Br3RbV (space group #194), cell parameters taken from RbVCl3 by DFT-PBEsol (remark: doubtful: the run may have ended in a false, metastable or unconverged electronic or spin state) → largest spin moment on one atom 2.106 μB [measured: unstrained Br3RbV (P63/mmc): ordered moment = 1.53 μB (for V, neutron diffraction)]
Cl2CsIPb (space group #123) by SevenNet-l3i5 (machine-learned potential) → energy of formation -1.40 eV per atom
BiGaO3 (space group #140), at a pressure of 9 GPa by DFT-PBE → lattice constant a 5.383 Å, lattice constant c 7.868 Å, density 9.519 g/cm³, mean distance to the nearest neighbour 2.056 Å, mean distance from the Bi site to its 4 nearest neighbours 2.434 Å
2H-silicon carbide, shear strain of +2.25% between the [0001] and [1-100] directions by DFT-PBEsol → mean distance to the nearest neighbour 1.878 Å, shortest distance from Si to its first shell of neighbours 1.877 Å, longest distance from Si to its first shell of neighbours 1.897 Å
CGe2Si5Sn2 (space group #44) by DFT-PBEsol → density of states at the Fermi level 0.127 states/eV per atom
ClPRb4 (space group #187), at a pressure of 2 GPa by PW91 → calculated smallest direct gap 0.494 eV
Br2CsIPb (space group #123), (100) in-plane biaxial strain of -0.8% by DFT-PBEsol → lowest optical phonon at the zone centre (negative if imaginary) -30.22 cm⁻¹
MgNiTi4O8 (space group F-43m) by DFT-PBE → density of states within about 0.4 eV of the Fermi level 0.557 states/eV per atom
Ba2O6SnTi (space group #25), (001) in-plane biaxial strain of -2% by rigid-ion Morse (force field) (remark: doubtful) → volume 13.2 Å³ per atom
lithium niobite (space group #156) by DFT-PBEsol → volume 9.8 Å³ per atom [measured: LiNbO2 (P63/mmc): volume = 9.66 Å³/atom (diffraction)]
AgAuF4 (space group I4/mcm), +1% biaxial strain in the (001) plane by PET-OMat-S+D3(BJ) (machine-learned potential) → volume 15.2 Å³ per atom [measured: unstrained AgAuF4 (I4/mcm): volume = 15.12 Å³/atom (diffraction)]
ordered Hf0.75Zr0.25Mo2 (space group #160), (0001) biaxial strain, ε∥ = +1.6%, ε⊥ = 0 by DFT-PBEsol → calculated band gap 0.00 eV